Task: estimate the PBE result for AgInPI [R3m].
Answer: cell volume per atom 25.8 Å3/atom

Task: estimate the SevenNet-l3i5+D3(BJ) (machine-learned potential) result for Al₂SeS [R3m].
Answer: bulk modulus K 23 GPa

Task: estimate the PBEsol result for Fe3Pt2Co3 [P-4m2] (+0.5% biaxial strain in the (001) plane).
Answer: magnetic moment 1.75 μB/atom

Task: estimate the PBEsol result for antifluorite Na₂Se [Fm3̄m] (+1% axial strain in the [001] direction).
Answer: cell volume per atom 26.0 Å3/atom
When unstrained Na2Se (Fm-3m) is measured, the volume is 26.31 Å³/atom (diffraction).

Q: What does WC give for Nb2CuAl [Pmmm] (+2% biaxial strain in the (001) plane) (remark: doubtful)?
A: The ΔE vs. the undeformed cell is 9.044 meV atom⁻¹.

Task: estimate the PBEsol result for WCr7 [P2/m].
Answer: cell volume per atom 11.8 Å3/atom

Q: What does PBEsol give for ZrTaSiGe [Pm]?
A: The cell volume per atom is 16.6 Å3/atom.

Q: What does vdW-DF give for hafnium titanium nitride (Hf₄TiN₅) [I4/mmm]?
A: The mean density of states in a window of roughly ±0.2 eV centred on EF is 0.368 states/eV per atom.

Q: What does PBE give for Ga₆PAs₅ [Cm] (ε_biax = -0.75% in the (001) plane)?
A: The conduction-band effective mass is 0.03 m₀.

Q: What does PBE give for rock salt YbO (remark: doubtful)?
A: The cell volume per atom is 13.3 Å3/atom.
As measured, it has a volume of 14.35 Å³/atom (diffraction).

Task: estimate the SevenNet-l3i5 (machine-learned potential) result for lutetium aluminum tantalum oxide (LuAlTa₂O₈) [P2].
Answer: formation enthalpy -3.06 eV/atom

Task: estimate the PBE+D3(BJ) result for WSeTe [P6₃mc] (ε_biax = +0.75% in the (0001) plane).
Answer: cell volume per atom 22.2 Å3/atom